Simulation summary

Q: What does PBEsol give for tetragonal titanium indium antimonide Ti5In2Sb [I4/mmm, #139]?
A: The E_f is -0.34 eV per atom.

Task: estimate the r²SCAN result for monoclinic Ag2Hg4InGaSe8 [Pm, #6].
Answer: E_f -0.38 eV per atom

Q: What does PET-OMat-S (machine-learned potential) give for trigonal titanium tantalum aluminum carbide Ti2TaAlC2 [P-3m1, #164]?
A: The E_f is -0.76 eV per atom.

Q: What does r2SCAN+SOC give for Mo2Si5C7 [R3m] (remark: doubtful: it includes the strain energy of another functional's geometry)?
A: The E_f is -0.07 eV per atom.

Task: estimate the r2SCAN+SOC result for rhombohedral Hf3ZrCN2 [R3m, #160] (remark: doubtful: it includes the strain energy of another functional's geometry).
Answer: E_f -1.41 eV per atom

Q: What does HSE06 give for orthorhombic hafnium platinum silicide HfPtSi [Pnma, #62]?
A: The E_f is -1.26 eV per atom.

Q: What does SevenNet-l3i5 (machine-learned potential) give for orthorhombic YBiO2Se [Cmcm, #63]?
A: The E_f is -2.00 eV per atom.

Task: estimate the HSE06 result for tetragonal Ag3Cu2 intermetallic [I4/mmm, #139] (remark: doubtful: it includes the strain energy of another functional's geometry).
Answer: E_f 0.05 eV per atom

Q: What does MACE-MPA-0 (machine-learned potential) give for tetragonal CuAuSn intermetallic [I4/mmm, #139]?
A: The E_f is -0.09 eV per atom.

Task: estimate the r2SCAN+SOC result for trigonal Ba3Se2Po [P-3m1, #164] (remark: doubtful: it includes the strain energy of another functional's geometry).
Answer: E_f -2.16 eV per atom

Q: What does rev-vdW-DF2 give for tetragonal VIr2Zn intermetallic [P4/mmm, #123] (remark: doubtful: it includes the strain energy of another functional's geometry)?
A: The E_f is -0.40 eV per atom.

Q: What does r²SCAN give for tetragonal CdZn2STe2 [I-4m2, #119]?
A: The E_f is -0.63 eV per atom.

Q: What does PBEsol give for LaSb2 [P21/c]?
A: The E_f is -0.90 eV per atom.
Measurements on LaSb2 (Cmce) find a formation enthalpy of -276 kJ/mol (300 K, direct-reaction isoperibol calorimetry).

Task: estimate the LDA result for LaCu3Ge2 [P63/mmc] (remark: doubtful: it includes the strain energy of another functional's geometry).
Answer: E_f -0.36 eV per atom

Task: estimate the PBEsol result for hexagonal Ru7Ir3 intermetallic [P-6m2, #187].
Answer: E_f 0.00 eV per atom

Task: estimate the LDA result for RuNiCuAl2 [I4mm] (remark: doubtful: it includes the strain energy of another functional's geometry).
Answer: E_f -0.50 eV per atom